compound & space group & case & functional & remark & result & experiment \\
\hline
Bi$_5$SbTe$_9$ & - & two-dimensional crystal & LDA & - & ionization energy 5.58 eV & - \\
BN & No. 42 & - & LDA (VWN) & - & computed min. direct gap 4.360 eV & BN (hexagonal (layered), P63/mmc): smallest direct gap = 6.42 eV (film, 300 K, photocurrent excitation spectroscopy) \\
Sc3InN4 & Cmmm & +2.4% biaxial strain in the (001) plane & LDA & - & harmonic mean of the directional hole effective masses 0.331 m0; strain energy 19.07 meV per atom; average in-plane stress (tensile positive) 10.68 GPa & - \\
W$_3$MoO$_{12}$ & No. 25 & - & MACE-MPA-0 (machine-learned potential) & without LO-TO splitting & ω$_{max}$(Γ) 973 cm⁻¹ & - \\